First-principles data

compound & space group & case & method & formation energy [eV atom⁻¹] & measured \\
\hline
Ho2Rh3Si5 & Ibam & - & r²SCAN & -1.02 & - \\
PbB2Se4 & I422 & - & r²SCAN & -0.31 & - \\
nevskite (bismuth monoselenide) & - & - & r²SCAN+rVV10 & -0.36 & formation enthalpy = -44 kJ/mol (298.15 K, solution calorimetry) \\
triclinic Ca₇BeGe₁₆O₄₀ & P1 & - & HSE06 & -2.10 & - \\
orthorhombic CaPd₄P₃ & Pnma & - & r²SCAN & -0.63 & - \\
orthorhombic MnFeB₂ & Amm2 & - & r²SCAN & -0.39 & - \\
Mg7HgZn4O12 & P3m1 & - & r²SCANh & -2.23 & - \\
TiSnO4 & I41md & - & r²SCAN & -2.56 & - \\
Ce2O3 & P-3m1 & - & r²SCAN & -3.63 & formation enthalpy = -1800 kJ/mol (powder, 298.15 K, combustion calorimetry) \\
rhombohedral silver bismuth selenide & - & spin-restricted & r²SCAN+rVV10 & -0.33 & AgBiSe2 (P-3m1): formation enthalpy = -94.1 kJ/mol, or -0.244 eV/atom (298 K, EMF) \\
orthorhombic Pr₃Cu₂Al₃ & Cmcm & - & r²SCAN & -0.37 & - \\
rhombohedral Dy₂PdZn₁₆ & R3m & - & r²SCAN & -0.33 & - \\
orthorhombic CaTiO3 & Pnma & - & r²SCAN & -3.45 & formation enthalpy = -1661 kJ/mol, or -3.442 eV/atom (298 K, Kubaschewski's thermochemical tables) \\
hexagonal FeIr & P-6m2 & - & r²SCAN & -0.09 & - \\
orthorhombic TaSe₅ & Cmcm & spin-restricted & r²SCAN+D4 & -0.44 & - \\
beta-gallium oxyhydroxide & Pmn2₁ & - & r²SCAN & -1.71 & GaO(OH) (Pnma): formation enthalpy = -705.1 kJ/mol, or -1.827 eV/atom (powder, from solubility measurements and heat-capacity entropy) \\
monoclinic Mg₁₅BeTe₈S₈ & C2 & - & HSEsol & -1.23 & - \\
scheelite samarium vanadate & - & - & HSE06 & -3.09 & - \\
hexagonal Sc₄AsTe₃ & P6₃/mmc & - & r²SCAN+rVV10 & -1.46 & - \\
tetragonal V₂Pt₃ & I4/mmm & - & r²SCAN & -0.61 & - \\
orthorhombic LaCd₃As₃ & Ama2 & - & r²SCAN & -0.69 & - \\
trigonal Ge₂Sb₂Se₅ & P-3m1 & - & HSE06+D3 & -0.24 & - \\
tetragonal PuPd₂Si₂ & I4/mmm & - & r²SCAN & -0.84 & - \\
Tl2Ca3Cl8 & C2/m & - & r²SCAN & -2.25 & - \\
L11 PtAg & R-3m & - & r²SCAN & -0.08 & - \\
orthorhombic Hf₁₀Ti₂₀N₃₉F & Amm2 & spin-restricted & r²SCAN & -1.82 & - \\
cubic Mg₆VO₈ & Fm-3m & - & r²SCANh & -2.93 & - \\
cubic Ta₃Ga₂N & P4₁32 & - & GGA-PBEsol & -0.63 & - \\
orthorhombic YAsS & Pnma & - & r²SCAN+rVV10 & -1.84 & - \\
monoclinic hexaindium heptasulfide & P2₁/m & - & r²SCAN & -0.71 & - \\
VNiAl & P4mm & - & r²SCAN & -0.38 & - \\
BaBeS2 & I-42d & - & HSE06 & -1.62 & - \\